First-principles data

| crystal | space group | case | experiment | theory | remark | result |
|---|---|---|---|---|---|---|
| Nb3SnC | Cmcm | - | - | DFT (PBEsol) | - | N(E) within ~0.2 eV of E_F 0.639 states/eV per atom |
| C5H8NO3PS | #14 | - | - | r2SCAN+D4 | doubtful: it includes the strain energy of another functional's geometry | heat of formation -0.6 eV per atom |
| C32H26N2O4 | #2 | - | volume = 8.84 Å³/atom (150 K, diffraction) | vdW-DF3-opt2 | doubtful: the cell isn't fully relaxed | average volume per atom 8 Å^3/atom |
| In2B2PAs3 | Cm | +0.75% biaxial strain in the (010) plane | - | DFT (r2SCAN) | - | average volume per atom 20 Å^3/atom |
| Mg4La4CdHg3In4 | P-43m | - | - | PET-OMat-S (machine-learned potential) | without LO-TO splitting | top zone-centre optical mode 171 cm^-1 |
| Hg6S3SeTe2 | #8 | - | - | DFT (PBEsol) | - | heat of formation -0.1 eV per atom |
| Nb3V | Cmcm | -2% uniaxial strain along [001] | - | DFT (r2SCAN) | - | N(E) within ~0.2 eV of E_F 1.472 states/eV per atom; energy relative to the unstrained structure 3.208 meV per atom; uniaxial stress (+ tensile, − compressive) -2.757 GPa |
| Ba3GeTe4 | #123 | - | - | B3LYP | - | median energy of optical transitions 3.944 eV |
| GaNiLu2 | #123 | - | - | SG4 | - | N(E) within ~0.2 eV of E_F 0.531 states/eV per atom; mean carrier speed at the Fermi energy 4.443 10⁵ m/s |
| W3VS3Se5 | #156 | - | - | TASK | - | total magnetic moment per atom 0.1 μB per atom |
| InGaP2 | Pmm2 | - | InGaP2 (phase not stated): band gap = 1.8 eV | hybrid DFT (HSE06) | - | computed band-gap energy 0.0 eV |
| AlGaIn4As6 | #8 | under biaxial strain of +1.6% in the (001) plane | - | DFT (r2SCAN) | - | d_max from In to its first coordination shell 2.659 angstrom; strain perpendicular to the (001) plane -0.936 % |
| ZnCu2GeTe4 | #40 | +1.5% [010] uniaxial strain | unstrained ZnCu2GeTe4 (stannite, I-42m): density = 6.067 g/cm³ (300 K, X-ray) | DFT (r2SCAN) | - | a-axis lattice constant 8.527 angstrom; b 8.659 angstrom; length of lattice vector c 11.87 angstrom; density ρ 5.879 g/cm3; mean nearest-neighbour (NN) spacing 2.585 angstrom; min. Zn–1NN distance 2.633 angstrom |
| ScAlTa2O8 | P2 | - | - | DFT (PBEsol) | - | heat of formation -3.1 eV per atom |
| ZnCa3O | #221 | - | - | DFT-LDA | - | N(E) within ~0.2 eV of E_F 0.694 states/eV per atom; elastic constant C44 41.51 GPa |
| PtMn3 | #223 | - | PtMn3 (Pm-3m): ordered moment = 3 μB (for Mn, 77 K, neutron powder diffraction) | DFT (PBEsol) | not the ground state | N(E) within ~0.2 eV of E_F 1.430 states/eV per atom; spin polarization near the Fermi level 7.38 %; maximum site-projected spin moment 0.527 μ_B |
| zirconium germanate (ZrGeO4) | #141 | cell parameters taken from UGeO4 | - | DFT (PBEsol) | - | mean nearest-neighbour (NN) spacing 1.888 angstrom; ⟨d_NN⟩ (Zr site, 8-fold coordination) 2.310 angstrom |
| MnPt7 | Cmmm | +1.5% biaxial strain in the (001) plane | - | DFT (PBEsol) | - | N(E) within ~0.2 eV of E_F 1.209 states/eV per atom; spin polarization near the Fermi level 20.89 %; maximum site-projected spin moment 3.651 μ_B; energy relative to the unstrained structure 5.087 meV per atom; average in-plane stress (σ_xx + σ_yy)/2 (tensile > 0) 3.612 GPa |
| La5Pb2O12 | C2/m | - | - | SevenNet-0 (machine-learned potential) | without LO-TO splitting | top zone-centre optical mode 541 cm^-1 |
| GdTaO4 | I41/a | - | GdTaO4 (P2/c): volume = 12.61 Å³/atom (diffraction) | DFT (PBEsol) | - | average volume per atom 13 Å^3/atom |
| C10H6As4O4 | #69 | - | - | DFT (r2SCAN) | - | N(E) within ~0.4 eV of E_F 0.054 states/eV per atom |
| Cu3PtMg4 | #123 | - | - | LAK | doubtful: it includes the strain energy of another functional's geometry | heat of formation -0.3 eV per atom |
| Fe2Co3Ga | P-3m1 | - | - | DFT (r2SCAN) | - | total magnetic moment per atom 1.7 μB per atom |
| Mg3CaGe8O20 | #6 | - | - | DFT (r2SCAN) | - | computed band-gap energy 3.6 eV |
| PdZn6Co | #123 | - | - | WC | - | N(E) within ~0.2 eV of E_F 0.509 states/eV per atom |
| BeHg3SeTe3 | Amm2 | - | - | PBEsol+D3(BJ) | - | optical reflectivity at a wavelength of 589 nm 37.49 %; n(589 nm) 3.414; imaginary part of the refractive index at 589 nm 1.538; n(193 nm) 1.474; imaginary part of the refractive index at 193 nm 2.167 |
| Ba2SrGaO | P4/mmm | - | - | MS-PBEl | - | N(E) within ~0.2 eV of E_F 0.724 states/eV per atom |
| K2MoOCl5 | I4mm | - | - | LAK | - | maximum site-projected spin moment 0.904 μ_B |
| AlPt2 | #139 | - | - | hybrid DFT (HSE06) | - | computed band-gap energy 0.0 eV |
| NaCuSe | Cmme | - | NaCuSe (P4/nmm): volume = 19.11 Å³/atom (diffraction) | TM | - | average volume per atom 24 Å^3/atom |
| PtRhCaSi2 | #119 | - | - | SevenNet-l3i5 (machine-learned potential) | without LO-TO splitting | top zone-centre optical mode 367 cm^-1 |
| ScBi3Sb2Te9 | P3m1 | +1% uniaxial strain along [11-20] | - | HSE06+D3 | - | strain averaged over the two transverse directions -0.305 % |